formula, symmetry, system, theory, remark, result, experiment
KBeSb, P-6m2, -, HSE06, -, c13 5.48 GPa; c33 48.72 GPa; c44 12.95 GPa; Poisson's ratio (Hill) 0.208; longitudinal wave velocity of the polycrystalline aggregate 4.399 km s⁻¹; polycrystalline transverse sound velocity 2.671 km s⁻¹, -
Cu3S3SeV, R3m, -, vdW-DF3-opt1, -, formation enthalpy -0.63 eV atom⁻¹, -
AgHg2ScSe4, I-42m, constrained to the AgHg2AlSe4 lattice, SevenNet-l3i5 (machine-learned potential), without LO-TO splitting, highest phonon wavenumber at q = 0 (without LO–TO splitting) 238 1/cm, -
Al2CO, I-42d, -, PBEsol, -, formation enthalpy -1.27 eV atom⁻¹, -
LaPd3Si, P4mm, -, MACE-MPA-0 (machine-learned potential), -, formation enthalpy -0.88 eV atom⁻¹, -
IrNiO6Sr2, I4/m, -, HSE06, doubtful, computed band gap 1.54 eV, -
La4N2O3, C2/m, -, MACE-MPA-0 (machine-learned potential), -, bulk modulus B 77 GPa, -
Sc2O2S (scandium oxysulfide), P-3m1, ε_biax = -1.5% in the (0001) plane, MACE-MPA-0+D3(BJ) (machine-learned potential), -, cell volume per atom 13.1 Å^3/atom, unstrained Sc2O2S (P63/mmc): volume = 13.43 Å³/atom (diffraction)
HgSnN2, I-42d, on the lattice of CdSnN2, r2SCAN, without LO-TO splitting, highest phonon wavenumber at q = 0 (without LO–TO splitting) 705 1/cm, -
Au2MgYZn2, P-3m1, -, LDA, -, mean density of states in a window of roughly ±0.2 eV centred on EF 0.454 states/eV per atom, -
Ag10AuPt, Fmmm, "ε_biax = +3% in the (100) plane, all other strains zero", r2SCAN, -, mean density of states in a window of roughly ±0.4 eV centred on EF 0.275 states/eV per atom; energy difference ΔE with respect to the unstrained lattice 21.98 meV/atom; average of the two in-plane principal stresses (tension taken as positive) 6.311 GPa, -
CdIn2Pt2Sc, P-4m2, -, PBEsol, -, c33 136.4 GPa; c44 8.42 GPa; Poisson's ratio (Hill) 0.424; longitudinal wave velocity of the polycrystalline aggregate 3.539 km s⁻¹; polycrystalline transverse sound velocity 1.286 km s⁻¹; Debye temperature from elastic constants 156.6 K, -
PbSi5Sn2, P-42m, -, SevenNet-0 (machine-learned potential), -, Voigt–Reuss–Hill shear modulus 16.85 GPa; Young's modulus (Voigt–Reuss–Hill average) 46.01 GPa; c11 79.31 GPa; c12 48.87 GPa; c13 47.26 GPa; c33 69.47 GPa, -
ilmenite magnesium metatitanate, -, uniaxial strain ε = -2.4% along [1-100], r2SCAN, -, static εr 17.5, "unstrained MgTiO3 (R-3): static permittivity = 16 (ceramic, at 1 MHz)"
C4Si2TiV, P3m1, constrained to the WTiSi2C4 lattice, PBEsol, -, mean density of states in a window of roughly ±0.2 eV centred on EF 0.317 states/eV per atom, -
ordered Ba0.8Ca0.2Se, R-3m, +1.12% shear deformation between [0001] and [1-100], PBEsol, -, lowest ω_opt(Γ) (< 0 if imaginary) 40.97 1/cm; mean clamped-ion dielectric constant 5.635; long-wavelength index of refraction (isotropic average) 2.374, -
InN, F-43m, -, r2SCAN, -, unit-cell edge length a 4.999 angstrom; mass density 6.849 g/cm3; average nearest-neighbor distance ⟨dNN⟩ 2.165 angstrom; average distance from In to its 4 nearest neighbors 2.165 angstrom, "a = 4.98 Å (3C, 298 K), density = 6.97 g/cm³ (cubic, X-ray)"
CuNbO3, C2/m, ε_biax = +0.8% in the (001) plane, PBEsol, doubtful, mean clamped-ion dielectric constant 6.415; long-wavelength index of refraction (isotropic average) 2.533, -
ordered AlP0.25As0.25Sb0.5, R3m, -, LDA, -, formation enthalpy -0.32 eV atom⁻¹, -
ordered In0.6Al0.4As0.6Sb0.4, R3m, ε_biax = +3% in the (10-10) plane, MACE-MPA-0 (machine-learned potential), without LO-TO splitting, highest phonon wavenumber at q = 0 (without LO–TO splitting) 307 1/cm, -
I6SnZr, R-3, -, PBEsol, -, maximum zone-centre vibrational frequency of the computational cell 161.0 1/cm, -
NbCdGa2, P4/mmm, -, PBEsol, -, formation enthalpy -0.10 eV atom⁻¹, -
NV3, P6322, -, r2SCAN, -, mass density 6.099 g/cm3; average nearest-neighbor distance ⟨dNN⟩ 1.958 angstrom; unit-cell edge length a 4.801 angstrom; unit cell dimension c 4.551 angstrom; mean V-site bond distance (CN = 2) 1.958 angstrom, NV3 (phase not stated): density = 5.987 g/cm³ (X-ray density)
A15 Nb3Ge, Pm-3n, -, r2SCAN, -, mean density of states in a window of roughly ±0.2 eV centred on EF 1.361 states/eV per atom, -